DFT results

GGA-PBEsol run on Ir2PtNiAl2 [P4mm], at the lattice parameters of Co2PtNiAl2 (remark: without LO-TO splitting) finished: highest phonon wavenumber at q = 0 (without LO–TO splitting) = 457 cm-1
r²SCAN run on Ba2N2F [C2/c], -2% biaxial strain in the (001) plane (remark: without LO-TO splitting) finished: highest phonon wavenumber at q = 0 (without LO–TO splitting) = 1326 cm-1
vdW-DF3-opt1 run on CaF2 [Fm-3m], +2.25% shear strain between [110] and [001] (remark: without LO-TO splitting) finished: highest phonon wavenumber at q = 0 (without LO–TO splitting) = 330 cm-1 [measured: unstrained CaF2 (fluorite, Fm-3m): highest zone-centre phonon = 320 cm⁻¹ (Raman spectroscopy)]
HSE run on MoPt2 [Immm], -2% [010] uniaxial strain (remark: without LO-TO splitting) finished: highest phonon wavenumber at q = 0 (without LO–TO splitting) = 190 cm-1
PET-MAD-S 1.6 (machine-learned potential) run on Ga2AlP2Sb [P3m1] (remark: without LO-TO splitting) finished: highest phonon wavenumber at q = 0 (without LO–TO splitting) = 427 cm-1
GGA-PBEsol run on BeCu2Cl4 [I-42m], under 16 GPa (remark: without LO-TO splitting) finished: highest phonon wavenumber at q = 0 (without LO–TO splitting) = 636 cm-1
r²SCAN run on SrHfPdAs2 [I-4m2], on the lattice of SrHfNiAs2 (remark: without LO-TO splitting) finished: highest phonon wavenumber at q = 0 (without LO–TO splitting) = 222 cm-1
GGA-PBEsol run on Co2ZrGe2 [I4/mmm], (110)-plane biaxial strain: +1.6% (remark: without LO-TO splitting) finished: highest phonon wavenumber at q = 0 (without LO–TO splitting) = 332 cm-1
PET-OMat-S (machine-learned potential) run on L12 PtPd3, under biaxial strain of -3% in the (001) plane, other dimensions fixed (remark: without LO-TO splitting) finished: highest phonon wavenumber at q = 0 (without LO–TO splitting) = 243 cm-1
r²SCAN run on V2CoC [R3m] (remark: without LO-TO splitting) finished: highest phonon wavenumber at q = 0 (without LO–TO splitting) = 711 cm-1
r²SCAN run on Ta2TiCo9 [P-3m1], -1.5% biaxial strain in the (0001) plane (remark: without LO-TO splitting) finished: highest phonon wavenumber at q = 0 (without LO–TO splitting) = 321 cm-1
r²SCAN+rVV10 run on ordered PtS0.5SeTe0.5 [P3m1] (remark: without LO-TO splitting) finished: highest phonon wavenumber at q = 0 (without LO–TO splitting) = 300 cm-1